* BaCu2S2 (I4/mmm): PBEsol average volume per atom 18.5 Å³/atom [measured: BaCu2S2 (Pnma): volume = 19.51 Å³/atom (diffraction)]
* Pb3CdSe4 (P4/mmm), P4mm order: GFN1-xTB (tight binding) average volume per atom 25.8 Å³/atom
* Co₄PdAl₅ (P4/mmm): PBEsol average volume per atom 11.8 Å³/atom
* CdGa2HfO6 (P-6m2): r2SCAN average volume per atom 12.7 Å³/atom
* Y₂RePt₃Si₄ (P4̄m2): MS0 average volume per atom 16.9 Å³/atom
* W₂MoCo₂Ni₇ (C2/m), under biaxial strain of -1.5% in the (010) plane: r2SCAN average volume per atom 11.4 Å³/atom
* C₁₄H₁₂Br₄ (P1̄), under 0.5 GPa: HSE06+D3 average volume per atom 12.1 Å³/atom [measured: C14H12Br4 (P-1) at ambient pressure: volume = 12.28 Å³/atom (100 K, diffraction)]
* CaAl2Te4 (I422), +3% biaxial strain in the (110) plane: PET-OMAD-S (machine-learned potential) average volume per atom 31.5 Å³/atom
* Ge₂TeSe (P4/mmm), +0.5% uniaxial deformation along [110]: SCAN+rVV10 average volume per atom 24.1 Å³/atom
* Mo8Ni (I4/mmm): r2SCAN average volume per atom 15.2 Å³/atom
* ZrNbO₄ (R3̄m): SevenNet-l3i5 (machine-learned potential) average volume per atom 11.1 Å³/atom
* rock-salt TiC: TM average volume per atom 10.1 Å³/atom [measured: volume = 10.13 Å³/atom (diffraction)]
* Hg5BeS3Se3 (P3m1): PET-OMat-S (machine-learned potential) average volume per atom 26.6 Å³/atom
* BaSr₃O₄ (Pm3̄m): rigid-ion Morse (force field) average volume per atom 18.0 Å³/atom
* Ti₃GeN₂ (P6₃/mmc), under biaxial strain of -0.75% in the (112̄0) plane: MACE-MPA-0 (machine-learned potential) average volume per atom 11.7 Å³/atom
* Ti₃TaC₂N₂ (R3̄m): PET-OMAD-S (machine-learned potential) average volume per atom 9.9 Å³/atom
* Mg₂Cd₆S₇Se (P3m1): SevenNet-0 (machine-learned potential) average volume per atom 25.9 Å³/atom
* SrAgAs (P6̄m2): r2SCAN average volume per atom 25.3 Å³/atom [measured: SrAgAs (P63/mmc): volume = 24.55 Å³/atom (diffraction)]
* Hf₄InC₂Sb (P6̄m2), under 2.5 GPa: r2SCAN-L average volume per atom 17.2 Å³/atom
* Ge₂Se₃ (C2/c): PBEsol average volume per atom 22.8 Å³/atom
* MgZnPt6 (Fm-3m), -1.6% biaxial strain in the (111) plane: PET-OMAD-S (machine-learned potential) average volume per atom 14.5 Å³/atom
* MgCdZnHgSe₄ (Pmm2): r2SCAN average volume per atom 26.7 Å³/atom
* CoAu₂CuBi₂ (C2/m): PET-OMat-S (machine-learned potential) average volume per atom 20.3 Å³/atom
* V₄TiC₅ (R3̄m), under biaxial strain of +2% in the (0001) plane: PET-OMAD-S (machine-learned potential) average volume per atom 9.1 Å³/atom